We ran DFT-HSE06 on tetragonal Rh4ZrY3 (space group No. 123) and found that its electronic DOS in a window of about ±0.4 eV centered on the Fermi energy is 0.446 states/eV per atom.
When AuGaBrI3 (space group P1) is calculated with HSE06+D3(BJ) (remark: doubtful: it includes the strain energy of another functional's geometry), the heat of formation is -0.70 eV atom⁻¹.
When substitutional Ta on the Ti site (next to 6 Ge) in hexagonal Ti3SiGe2 (space group No. 194) (1 out of 18) is calculated with DFT-r2SCAN, the substitution energy E_sub is 0.92 eV.
We ran r2SCAN+SOC on the neutral Sn self-interstitial in monoclinic Sn4CuAu2 (space group No. 12) (relative to the pure elements, supercell of 28 atoms) (remark: doubtful: it includes the strain energy of another functional's geometry) and found that its ΔEf is 1.85 eV.
We ran DFT-HSE06 on the (100) surface of Fr2NbSeBr5 (space group I4mm) (15.1 Å film) and found that its surface formation energy is 0.07 J/m².
We ran r2SCAN+SOC on tetragonal TiHf2Ge2 (space group No. 127) and found that its electronic DOS in a window of about ±0.2 eV centered on the Fermi energy is 0.717 states/eV per atom.
We ran MS0 on the (100) surface of ZrNb2N (space group P4/nmm) (8.2 Å film) (remark: doubtful: it includes the strain energy of another functional's geometry) and found that its surface formation energy is 2.40 J/m².
When Fe substituting for Pd (13-fold site) in Pd6Sn2Te (space group P-62m) (1 in 18) is calculated with r2SCAN+rVV10, the electronic DOS in a window of about ±0.4 eV centered on the Fermi energy is 0.380 states/eV per atom, the spin polarization around the Fermi energy is -5.73 %, the net magnetic moment of the simulation cell (spin only) is 2.407 μB and the maximum spin magnetic moment on a single atom is 2.973 μB.
We ran DFT-r2SCAN on a (001)-oriented surface of tetragonal YMg2 (space group No. 141) (d_slab = 6.9 Å) and found that its surface formation energy is 0.86 J/m².
We ran rVV10 on a (0001)-oriented surface of Ni3Sn-type Pt3U (d_slab = 5.0 Å) and found that its work function φ is 4.75 eV.
We ran PET-OMat-S (machine-learned potential) on monoclinic Bi3Sn2Au4 (space group No. 12) (remark: doubtful: it relaxed to a cell whose proportions differ from the given one's by over 8%) and found that its wavenumber of the lowest-lying optical phonon at the Brillouin zone centre (negative if imaginary) is 23.91 cm-1.
We ran mBEEF on the (010) surface of Hf3Ni2Zn9 (space group Immm) (9.1 Å film) and found that its work function φ is 4.52 eV.
We ran DFT-PBEsol on substitutional Pd on the Sn site in tetragonal TiSn2O4 (space group No. 135) (1 out of 8) and found that its calculated widest gap in the density of states around EF is 0.619 eV and its calculated energy gap between occupied and unoccupied states is 0.000 eV. Measurements on undoped TiSn2O4 (P42/mbc) find a band gap of 1.5 eV (powder, surface photovoltage spectroscopy).
We ran DFT-r2SCAN on a (110)-oriented surface of orthorhombic Zn2Au2Ti (space group No. 63) (d_slab = 8.2 Å) and found that its electronic DOS in a window of about ±0.2 eV centered on the Fermi energy is 0.663 states/eV per atom.
We ran DFT-PBEsol on a neutral F interstitial in monoclinic Zn5SSe3Te (space group No. 8) (relative to the pure elements, supercell of 30 atoms) and found that its ΔEf is -2.06 eV.
We ran DFT-r2SCAN on a (0001)-oriented surface of hexagonal Sc3YMg3 (space group No. 176) (d_slab = 10.5 Å) and found that its work function φ is 3.77 eV.
We ran DFT-PBEsol on orthorhombic U2Ce2B3C5 (space group No. 25) (remark: doubtful: the cell and its end members may not have kept one structure) and found that its excess enthalpy over a mechanical mixture of Pmm2 U4B3C5 and Pmm2 Ce4B3C5 is 4.534 meV/atom.
We ran PET-OMAD-S+D3(BJ) (machine-learned potential) on monoclinic strontium metavanadate (space group No. 12) and found that its B0 is 90 GPa.
We ran DFT-PBEsol on S substituting for N (site 3 of 3) in Ti2HfCN2 (space group P-3m1) (1 in 16) and found that its substitution energy E_sub is 3.07 eV.
We ran optB88-vdW on Te substituting for Br in CuAs7PS7Br (space group P21/c) (1 in 4) and found that its calculated widest gap in the density of states around EF is 1.307 eV and its calculated energy gap between occupied and unoccupied states is 0.000 eV.
We ran MACE-MPA-0 (machine-learned potential) on monoclinic Al4GaInN2P4 (space group No. 8) and found that its B0 is 100 GPa.
When a (010)-oriented surface of monoclinic Pd2WNbSi2 (space group No. 11) (d_slab = 7.4 Å) is calculated with vdW-DF-cx, the work function φ is 4.42 eV.
When monoclinic Pb3MgS3Se (space group No. 8) is calculated with DFT-PBEsol, the a-axis lattice constant is 13.59 Å, the cell length b is 4.076 Å, the lattice parameter c is 7.166 Å, the density ρ is 6.991 g cm⁻³, the avg. NN distance rNN is 2.765 Å and the avg. distance from S to its 6 NNs is 2.894 Å.
We ran HSE03 on TaNb3Zn4 (space group I4mm) and found that its cell volume per atom is 17.0 A^3/atom.
We ran DFT-r2SCAN on orthorhombic BiGa2SbO8 (space group No. 65) and found that its cell volume per atom is 11.2 A^3/atom.
We ran HSE12s on imiterite (HgAg2S2) and found that its calculated lowest direct bandgap is 1.577 eV.
We ran r2SCAN+D4 on the (100) surface of BaSrCdAs2 (space group Cmc21) (9.0 Å film) and found that its ionization potential (IP) is 3.71 eV.
We ran MS-B86bl on tetragonal InZn2Mg3 (space group No. 123) (remark: doubtful: it includes the strain energy of another functional's geometry) and found that its heat of formation is -0.10 eV atom⁻¹.
We ran DFT-r2SCAN on tetragonal La2Mg (space group No. 139) and found that its electronic DOS in a window of about ±0.4 eV centered on the Fermi energy is 1.161 states/eV per atom.
We ran r2SCAN+D3(BJ) on orthorhombic Sc2S2BrI (space group No. 25) (remark: doubtful) and found that its me* is 1.84 mₑ.
We ran TM on a neutral Ni-on-Co antisite (site 1 of 2) in FeCo2NiSe6 (space group R3) (30-atom cell) and found that its electronic DOS in a window of about ±0.4 eV centered on the Fermi energy is 0.640 states/eV per atom.
When tetragonal Co4RuSi5 (space group No. 123) is calculated with DFT-r2SCAN, the single-crystal elastic constant C33 is 453.6 GPa, the single-crystal elastic constant C44 is 73.75 GPa, the Poisson's ratio (Voigt–Reuss–Hill average) is 0.369, the longitudinal sound speed in the polycrystalline material is 6.944 km s⁻¹, the transverse wave speed cT in a polycrystalline solid is 3.163 km s⁻¹ and the Debye temperature derived from elastic moduli is 480.5 K.